rSCAN gives CuPS [No. 62] a density of states within about 0.4 eV of the Fermi level of 0.078 states/eV per atom.
DFT-PBEsol predicts that cubic barium zirconate [No. 221] (under +1.5% shear between [110] and [001]) has an energy relative to the unstrained cell of 0.876 meV/atom and a shear stress of 1.281 GPa.
optPBE-vdW predicts that AlCuRuPt [No. 131] has an energy of formation of -0.39 eV per atom.
PET-OMAD-S (machine-learned potential) predicts that InGaAl3N5 [Imm2] has a shear modulus (Hill average) of 89.92 GPa, a Young's modulus (Hill average) of 230.8 GPa, a Poisson's ratio (Hill average) of 0.283, a Vickers hardness (empirical estimate) of 13.58 GPa, a longitudinal speed of sound in a polycrystal of 7.859 km/s and a transverse speed of sound in a polycrystal of 4.322 km/s.
DFT-HSE06 gives AlInSrTeSe<sub>3</sub> [No. 39] a theoretical smallest direct gap of 2.402 eV.
DFT-PBEsol predicts that TiSiC<sub>2</sub> [No. 156] has a volume of 11.5 Å³ per atom.
MACE-MPA-0 (machine-learned potential) predicts that CuRb<sub>3</sub>I<sub>2</sub> [No. 71] (+1.5% (001) biaxial strain) (remark: without LO-TO splitting) has a top optical phonon of 77 cm⁻¹.
LAK gives CuAgZnSiSTe3 [P1] (remark: doubtful) a hole mass (harmonic mean over directions) of 0.326 m_e.
DFT-r2SCAN gives SnIrNiMn [No. 47] an energy of formation of -0.25 eV per atom.
DFT-PBEsol predicts that NiMnHf<sub>2</sub> [No. 71] has a volume of 15.3 Å³ per atom.
MACE-MPA-0 (machine-learned potential) predicts that Mg2SSe [R-3m] (-3% biaxial strain in the (0001) plane, other dimensions held) has an energy relative to the unstrained cell of 20.06 meV/atom and a mean in-plane stress, positive in tension of -6.021 GPa.
DFT-r2SCAN gives CuZr<sub>2</sub>H<sub>2</sub> [No. 139] (at the lattice parameters of Zr<sub>2</sub>PdH<sub>2</sub>) a theoretical band gap of 0.00 eV.
PET-MAD-S 1.6 (machine-learned potential) predicts that PdNb<sub>6</sub>Ta [No. 139] has an elastic constant C44 of 43.48 GPa, a Poisson's ratio (Hill average) of 0.355, a longitudinal speed of sound in a polycrystal of 4.537 km/s, a transverse speed of sound in a polycrystal of 2.148 km/s and an elastic Debye temperature of 276.2 K.
DFT-r2SCAN gives WScAcO<sub>6</sub> [No. 149] a volume of 14.5 Å³ per atom.
PET-OMAD-S (machine-learned potential) gives AlAuCu<sub>6</sub> [No. 187] a volume of 12.5 Å³ per atom.
revTPSS gives NiRhNb [No. 107] a density of states within about 0.2 eV of the Fermi level of 0.525 states/eV per atom and a mean Fermi velocity of 3.536 10⁵ m/s.
PBEsol+D3 gives Zn<sub>5</sub>CdS<sub>5</sub>Se [No. 156] a hole mass (harmonic mean over directions) of 0.431 m_e.
SevenNet-l3i5 (machine-learned potential) predicts that SnGaAu [No. 216] has a volume of 23.1 Å³ per atom.
HSEsol gives Mg3RhGa2 [Immm] (remark: doubtful: it relaxed to a cell whose proportions differ from the given one's by over 8%) a lowest optical phonon at the zone centre (negative if imaginary) of 73.38 cm⁻¹.
vdW-DF-C09 predicts that GaZr<sub>2</sub> [No. 194] has a volume of 19.5 Å³ per atom. Experiment gives GaZr2 (I4/mcm) a volume of 20.39 Å³/atom (diffraction).
HSE06+D3 gives monoclinic NO2 [P21/c] a theoretical band gap of 4.40 eV.
PET-OMat-S (machine-learned potential) predicts that Mg3Zr2Ru [P4/mmm] (remark: without LO-TO splitting) has a top optical phonon of 245 cm⁻¹.
DFT-r2SCAN gives CuFr<sub>4</sub>Br<sub>3</sub> [No. 65] (remark: without LO-TO splitting) a top optical phonon of 78 cm⁻¹.
ωB97X gives HfAu<sub>2</sub>Cs<sub>2</sub>Se<sub>3</sub>S [No. 1] (at the lattice parameters of Cs<sub>2</sub>Ag<sub>2</sub>HfSe<sub>3</sub>S) a theoretical smallest direct gap of 6.634 eV.
DFT-r2SCAN gives ordered Cd<sub>0.4</sub>Zn<sub>0.6</sub>S<sub>0.2</sub>Se<sub>0.8</sub> [No. 8] a hole mass (harmonic mean over directions) of 0.310 m_e and a highest zone-centre vibration of the computed cell of 306.3 cm⁻¹.
HISS gives ordered Mg<sub>0.25</sub>Zn<sub>0.75</sub>S<sub>0.5</sub>Se<sub>0.5</sub> [No. 166] a theoretical smallest direct gap of 1.250 eV.
PET-OMAD-S (machine-learned potential) gives ordered Sc<sub>0.625</sub>Al<sub>0.375</sub>N [No. 71] a lowest optical phonon at the zone centre (negative if imaginary) of 97.34 cm⁻¹.
DFT (LDA) gives Ca2TiGeO6 [Fm-3m] an elastic constant C44 of 114.7 GPa, a Poisson's ratio (Hill average) of 0.259, a longitudinal speed of sound in a polycrystal of 9.039 km/s, a transverse speed of sound in a polycrystal of 5.153 km/s and an elastic Debye temperature of 773.9 K.
PBE0+SOC gives AsPO<sub>2</sub>F<sub>6</sub> [No. 2] a theoretical smallest direct gap of 8.009 eV.
HSE12 predicts that Zr<sub>3</sub>Sc [No. 123] has a density of states within about 0.2 eV of the Fermi level of 0.882 states/eV per atom and a mean Fermi velocity of 3.211 10⁵ m/s.
SCAN+rVV10 predicts that orthorhombic chromium monoboride has a density of states within about 0.2 eV of the Fermi level of 0.592 states/eV per atom and a mean Fermi velocity of 3.649 10⁵ m/s.
revTPSS predicts that magnesium germanium nitride [No. 166] has a volume of 13.7 Å³ per atom.